Calculated properties

| crystal | space group | observed | functional | remark | result |
|---|---|---|---|---|---|
| La2CdSe4 | No. 122 | - | HSE06+D3 | - | magnetic moment per atom 0.0 μB/atom |
| Ga4NbO8 | C2/m | - | DFT (r2SCAN) | - | mean atomic volume 11 A^3/atom |
| BeSiN2 | No. 9 | BeSiN2 (Pna21): volume = 8.36 Å³/atom (diffraction) | DFT (r2SCAN) | - | mean atomic volume 9 A^3/atom |
| spinel MgTi2S4 | - | - | DFT (r2SCAN) | - | largest site-resolved magnetic moment 0.80 μB; saturation magnetization 0.17 T; spin polarization ratio at the Fermi energy (absolute value) 100 % |
| tetragonal perovskite SrCrO3 | - | ordered moment = 0.8 μB (tetragonal perovskite, for Cr, minority tetragonal phase) | r²SCAN+U | - | largest site-resolved magnetic moment 1.67 μB; saturation magnetization 0.00 T; spin polarization ratio at the Fermi energy (absolute value) 0.0 %; energy of the lowest non-ferromagnetic order relative to the ferromagnetic state -23 meV per magnetic atom |
| Na3Mn(CO3)As | No. 4 | - | DFT (r2SCAN) | - | heat of formation -1.4 eV per atom |
| Zr3Ni4Sb4 | No. 121 | - | DFT (r2SCAN) | - | heat of formation -0.7 eV per atom |
| Sr2Cu3Ga | No. 191 | - | DFT (r2SCAN) | - | G 18 GPa; tensile modulus 47 GPa |
| CuB2C8N8 | No. 12 | - | r²SCAN+rVV10 | the magnetic order is undecided | magnetic moment per atom 0.1 μB/atom |
| LiCo2Pd4Cu | No. 166 | - | DFT (r2SCAN) | - | largest site-resolved magnetic moment 2.25 μB; saturation magnetization 0.55 T; spin polarization ratio at the Fermi energy (absolute value) 73 %; energy of the lowest non-ferromagnetic order relative to the ferromagnetic state 18 meV per magnetic atom |
| Pr4Ni3O10 | I4/mmm | - | DFT (r2SCAN) | - | heat of formation -2.6 eV per atom |
| CeMg2Cd3Zn | No. 42 | - | DFT-PBE | - | magnetic moment per atom 0.0 μB/atom |